## Li4Zn(NH2)6 (C2221)
r2SCAN shifted to the HSE06 gap results
n (E ∥ a, λ = 589 nm): 1.62
b-axis refractive index at 589 nm: 1.68
c-axis refractive index at 589 nm: 1.62

## Sc5Tl6 (Immm)
r2SCAN results
shortest Sc–Tl bond length: 3.02 Å

## La3IrPd2Sn3 (P-62m)
r2SCAN results
R at λ = 450 nm: 49 %
R at λ = 550 nm: 48 %
R at λ = 633 nm: 52 %
R at λ = 650 nm: 52 %

## Rh2HfSn (I4/mmm, tetragonal)
r2SCAN results
volume-normalised absorption cross-section of a small spherical particle in water over 400–700 nm: 9.9 μm²/μm³
volume-normalised absorption cross-section of a small spherical particle in water over 700–1350 nm: 3.5 μm²/μm³

## Rb2Sn2SbP (P3m1, trigonal)
r2SCAN with spin–orbit coupling results
magnitude of the valence-band spin splitting: 0.00 meV
energy separation of the spin-split conduction bands: 35 meV
linear spin-splitting coefficient of the conduction band: 0.76 eV Å

## AgCrHfS4 (Imma, orthorhombic)
r2SCAN results
electron DOS effective mass: 0.63 mₑ
effective density of states in the conduction band at 300 K: 1.3e+19 cm⁻³
spacing of the two lowest conduction bands in the spin channel of the CBM: 0.02 eV
hole effective mass m_h*: 0.93 mₑ
hole density-of-states effective mass: 1.3 mₑ
valence band effective density of states N_v at 300 K: 3.7e+19 cm⁻³

## RbGaSiO4 (P31c, trigonal)
r2SCAN results
r²SCAN energy gap without spin-orbit interaction: 4.71 eV

## Zr6CoRh (I4/mmm, tetragonal)
r2SCAN results
Co-site V_zz: -3.32 ×10²¹ V/m²
η of the EFG at Co: 0.00
Co quadrupolar coupling constant C_Q (absolute value): 33.7 MHz
highest pure quadrupole resonance frequency of cobalt: 7.23 MHz
Rh-site V_zz: 1.75 ×10²¹ V/m²
η of the EFG at Rh: 0.00

## TiFe2Pt3 (Pmmm, orthorhombic)
r2SCAN results
R at λ = 450 nm: 58 %
R at λ = 550 nm: 60 %
R at λ = 633 nm: 59 %
R at λ = 650 nm: 59 %

## MgVO2 (Fd-3m, cubic)
r2SCAN results
θ_CW: -1510 K

## Sc6MoBi2 (P-62m)
r2SCAN results
volume: 23.7 Å^3/atom

## Hf2Pt2InBi (I-42d, tetragonal)
r2SCAN results
bulk modulus K: 139 GPa

## K5AgBi2 (R-3m)
r2SCAN results
r²SCAN energy gap without spin-orbit interaction: 0.75 eV

## Sr2Pt4Zn3Sn (P-4m2)
r2SCAN results
Fermi-level density of states: 0.33 per eV per atom

## NaClO4 (Pnma)
r2SCAN with spin–orbit coupling results
r2SCAN E_g w/ SOC: 6.44 eV

## CaZn2 (P6_3/mmc, hexagonal)
r2SCAN results
λ at the reflectance dip: 570 nm
reflectance at the dip: 66 %

## ZrTaFe (Imma)
r2SCAN results
maximum integrated spin magnetization within an atomic sphere: 2.13 μB
relative energy of the lowest-lying non-altermagnetic spin structure (lowest altermagnet taken as zero): -271 meV per magnetic atom

## CaRhBi2 (P4/nmm, tetragonal)
r2SCAN+rVV10 results
magnetic moment per atom: 0.09 μB/atom

## Rb2NbCl4F2 (C2/m, monoclinic)
r2SCAN+rVV10 results
Rb-site V_zz: -0.47 ×10²¹ V/m²
η of the EFG at Rb: 0.51
Rb quadrupolar coupling constant C_Q (absolute value): 1.52 MHz
highest pure quadrupole resonance frequency of rubidium: 0.790 MHz
Nb-site V_zz: -2.51 ×10²¹ V/m²
η of the EFG at Nb: 0.15

## Sc5Pt2Au (Pbam, orthorhombic)
r2SCAN results
volume-normalised absorption cross-section of a small spherical particle in water over 400–700 nm: 20 μm²/μm³
volume-normalised absorption cross-section of a small spherical particle in water over 700–1350 nm: 5.7 μm²/μm³

## Ag2MnV2Te6 (C2/m, monoclinic)
r2SCAN+rVV10 results
mean Ag Bader volume: 20.4 Å3
mean Mn Bader volume: 12.7 Å3
mean V Bader volume: 12.2 Å3
mean Te Bader volume: 33.8 Å3

## Mg4Rh (I4/m)
r2SCAN results
volume: 18.9 Å^3/atom

## C16H14N2O4S (P-1, triclinic)
r2SCAN+rVV10 shifted to the HSE06 gap results
direct absorption onset at α = 1 μm⁻¹: 3.19 eV
computed absorption edge offset above E_g: 0.04 eV
direct absorption onset at α = 10 μm⁻¹: 4.50 eV
direct-transition absorption coefficient α(589 nm): 0.00 per μm
ideal solar cell efficiency for a 0.5 μm thick absorber with direct absorption only: 1.4 %

## BaYF5 (C2/c, monoclinic)
r2SCAN shifted to the HSE06 gap results
c-axis refractive index at 589 nm: 1.40
b-axis refractive index at 589 nm: 1.41
index of refraction for 589 nm light polarized perpendicular to the bc-plane: 1.42

## CuAu6 (P4/mmm, tetragonal)
r2SCAN results
computed bandgap energy: 0.00 eV

## Ag2CuS2 (Immm, orthorhombic)
r2SCAN results
remark: elastically unstable
crystallographic density D_x: 5.73 g/cm³

## C11H17Br2InN4OS (P-1, triclinic)
r2SCAN+rVV10 results
shortest N–In bond length: 2.25 Å
shortest In–Br bond length: 2.55 Å

## Ca2NiIn3 (Pmm2)
r2SCAN results
worst-axis ρ_0λ: 23.7 ×10⁻¹⁶ Ω m²

## AgNbO3 (Cmcm, orthorhombic)
GW (G0W0 from r2SCAN) results
computed minimum vertical gap between the valence and conduction bands: 2.43 eV
spectral weight of the quasiparticle peak at the VBM: 0.74
Z(CBM): 0.78
computed electronic band gap E_g with SOC included: 2.37 eV
computed minimum direct band gap with spin-orbit coupling: 2.37 eV
observed: AgNbO3 (Pbcm): optical gap = 2.8 eV (roughly, at an unstated temperature, by optical absorption, on a polycrystal); AgNbO3 (perovskite): band gap = 2.8 eV

## KSbO3-type La3Ir3O11
r2SCAN results
mean La Bader volume: 17.9 Å3
mean Ir Bader volume: 11.8 Å3
mean O Bader volume: 11.4 Å3

## C10H9ClO2 (P-1)
r2SCAN with spin–orbit coupling results
r2SCAN E_g w/ SOC: 2.80 eV

## C6H4CsNO3 (P2_1/c, monoclinic)
r2SCAN+rVV10 results
G: 6.5 GPa
E: 17.5 GPa
Poisson's ratio ν: 0.35
crystallographic density D_x: 2.48 g/cm³
modulus of hydrostatic compression: 17.2 GPa
universal anisotropic index: 2.6